Computed values

Formula	Space group	System	Functional	Remark	Result	experiment
KBiPtHfO6	R3	-	r2SCAN+rVV10	-	enthalpy of formation -1.97 eV/atom	-
K2SrSn4	Cmcm	-	DFT-r2SCAN	-	net spin moment 0.00 μB per atom	-
Na2Ti3O7	P2_1/m	-	r2SCAN+rVV10	-	density ρ 3.50 g/cm³; signed distance to the hull of all other phases (positive above) 15 meV/atom; atomisation energy per atom 6.14 eV/atom	density = 3.507 g/cm³
CdIn4I6	P4/mnc	-	r2SCAN+rVV10	-	mean atomic volume 35.5 Å³ per atom	volume = 36.39 Å³/atom (diffraction)
PmRu2P2	I4/mmm	-	DFT-r2SCAN	-	bulk modulus B_0 141 GPa	-
MnF3	C2/c	-	PBE+U	-	largest site-resolved magnetic moment 3.32 Bohr magnetons; μ_0M 0.84 T; FM stabilisation energy against the most favourable competing order 10 meV per magnetic atom	ordered moment = 4 μB (monoclinic, for Mn, 4.2 K)
Cu2MgO4	C2/m	-	DFT-r2SCAN	-	net spin moment 0.00 μB per atom	-
GeSiH2Cl6	Pmn2_1	start: r²SCAN	G₀W₀@r2SCAN	-	lowest direct r2SCAN+G0W0 bandgap 8.58 eV; r2SCAN-based G0W0 direct–fundamental gap difference 0.09 eV	-
NaZnSb	P4/nmm	-	HSEsol	-	density ρ 4.88 g/cm³; signed distance to the hull of all other phases (positive above) 7 meV/atom	-
KBaLaTeO6	P2_1	-	DFT-r2SCAN	-	net spin moment 0.00 μB per atom	-
Cs6AuBiF	F-43m	-	DFT-r2SCAN	-	G 5 GPa; E 12 GPa	-
CaPt	Cmcm	spin-unpolarized	DFT-r2SCAN	-	enthalpy of formation -0.94 eV/atom	-
BaIn2Bi2	P6_3/mmc	-	DFT-r2SCAN	-	density ρ 6.83 g/cm³; signed distance to the hull of all other phases (positive above) -22 meV/atom; atomisation energy per atom 2.82 eV/atom; Fermi-level density of states 0.01 per eV per atom	-
TaOs2Zn	Fm-3m	-	DFT-PBE	-	G 95.7 GPa; E 256 GPa	-
K5Au4Cl	R-3m	-	DFT-r2SCAN	-	enthalpy of formation -0.66 eV/atom	-
K2CuAuCl6	P2_1/c	-	HSEsol	-	enthalpy of formation -1.16 eV/atom	-
Na2Be4SiAs2	I4/mmm	-	HSEsol	-	net spin moment 0.00 μB per atom	-
VO	R-3m	-	r2SCAN+U	-	enthalpy of formation -2.10 eV/atom	VO (face-centred cubic, Fm-3m): formation enthalpy = -431.8 kJ/mol (298 K)
CrWMo2O6	R3	-	r2SCAN+U	-	enthalpy of formation -1.94 eV/atom	-
OsIrB2	Pmm2	-	DFT-r2SCAN	-	G 151.8 GPa; E 398 GPa	-
VO(SO4)	Cc	-	r2SCAN+U	-	density ρ 3.20 g/cm³	VO(SO4) (α, P4/n): density = 3.36 g/cm³ (powder, X-ray density)
Ti2SnB	R-3m	-	DFT-r2SCAN	-	signed distance to the hull of all other phases (positive above) 112 meV/atom; Fermi-level density of states 0.44 per eV per atom	-
TlPrAg2Te3	R3m	-	r2SCAN+rVV10	4f moments left out	net spin moment 0.00 μB per atom	-
LiAl2RuO6	R3	-	DFT-r2SCAN	-	G 120 GPa; E 299 GPa	-
Li2FeF4	Cmmm	-	DFT-PBE	-	density ρ 3.04 g/cm³; signed distance to the hull of all other phases (positive above) 55 meV/atom; atomisation energy per atom 4.31 eV/atom	-
U5C2OS2	R3m	-	DFT-r2SCAN	-	density ρ 12.01 g/cm³; atomisation energy per atom 6.45 eV/atom; Fermi-level density of states 0.99 per eV per atom	-
Sr3Cr2H2O5	I4/mmm	-	DFT-PBE	-	enthalpy of formation -1.91 eV/atom	-
Sr3Pd2	P-3m1	-	DFT-r2SCAN	-	mean atomic volume 30.9 Å³ per atom	-
Pb2LuOsO6	P2_1/c	-	DFT-r2SCAN	-	density ρ 10.62 g/cm³; signed distance to the hull of all other phases (positive above) 21 meV/atom; atomisation energy per atom 5.39 eV/atom	-
DyI3	P-31m	-	rev-vdW-DF2	4f moments left out	net spin moment 0.00 μB per atom	-
RbGaH2	Cmcm	-	an optimally tuned hybrid with spin-orbit coupling	-	calculated band-gap energy 2.14 eV	-
Lu3BiO3	Imm2	-	DFT-r2SCAN	-	density ρ 9.92 g/cm³; signed distance to the hull of all other phases (positive above) 163 meV/atom; atomisation energy per atom 6.25 eV/atom	-